First-principles data

L11 CuNi(11-20) slab (R-3m), 3.7 Å film; GGA-PBEsol; density of states within about 0.2 eV of the Fermi energy: 1.647 states/eV per atom
Mg2Li3 (C2/m); PBE+D3(BJ) (remark: doubtful: it includes the strain energy of another functional's geometry); E_f: -0.03 eV per atom
Co5IrMoW (Amm2); vdW-DF-cx; density of states within about 0.4 eV of the Fermi energy: 0.920 states/eV per atom; spin polarization P close to the Fermi level: -1.11 %; largest single-site spin moment (m_max): 0.508 μB
ordered Mg0.5Cd0.25Zn0.25O (Cmmm), fluorine atom occupying an oxygen lattice site (F_O) (next to 2 Cd, 2 Mg and 2 Zn), under -2% of biaxial strain in the (110) plane, 25% F; GGA-PBEsol; a-axis length: 6.116 Å; b-axis lattice constant: 6.942 Å; c lattice constant: 4.314 Å; average distance from the dopant site to its 6 nearest neighbors: 2.266 Å; ΔV_atom/V_atom: 8.788 %
ordered Hf0.5Ti1.5N(010) slab (Amm2), 10.4 Å film; GGA-PBE; vacuum work function: 3.34 eV
bcc Ta, substitutional niobium dopant (Nb_Ta), 1 in 32; GGA-PBE; substitutional energy: -0.02 eV
ordered Sn0.5Ge1.5SiN4 (R3m), aluminum atom occupying a silicon lattice site (Al_Si) (6-fold site), 1 in 4; mBJ; largest single-site spin moment (m_max): 0.105 μB
TiSi, (001) film, about 10 Å thick, with Al for the outermost Si; GGA-PBEsol; average nearest-neighbour interatomic distance: 2.482 Å; geometric thickness (center to center of the outermost atoms): 9.617 Å; nearest-neighbour separation between a substitutional atom and the host film: 2.499 Å
double perovskite ReBa2LiO6 (Fm-3m); r²SCAN (remark: doubtful: it includes the strain energy of another functional's geometry); E_f: -2.55 eV per atom
thortveitite-type In2Si2O7(110) slab, 5.1 Å film; DFT-LDA; electron affinity: 5.37 eV
w-BN (P63mc), C substituting for N, 1 in 18; r²SCAN; a-axis length: 2.552 Å; c lattice constant: 4.228 Å; average distance from the dopant site to its 4 nearest neighbors: 1.580 Å; ΔV_atom/V_atom: 0.844 %
ScZnInO4 (R3m); DFT-LDA; a-axis length: 3.362 Å; c lattice constant: 26.05 Å
PbSrS2O8 (Pmc21); HSE06@PBE; computed E_g: 5.81 eV
CdSe(11-20) slab (P63/mmc), 10.2 Å film; PBEsol+D3(BJ); ionization potential: 5.63 eV; vs experiment: CdSe (wurtzite, P63mc): ionisation energy = 6.62 eV (photothreshold)
WS2 (P63/mmc), sheet, 2 layers; rev-vdW-DF2; computed smallest direct gap: 1.877 eV; vs experiment: WS2 (P63/mmc): smallest direct gap = 1.97 eV (roughly, as the A exciton's energy, at an unstated temperature, by spectroscopic ellipsometry, on exfoliated multilayer flakes)
AlCrMo(110) slab (I4mm), 10.8 Å film; GGA-PBE (remark: doubtful: it includes the strain energy of another functional's geometry); surface formation energy: 2.18 J m⁻²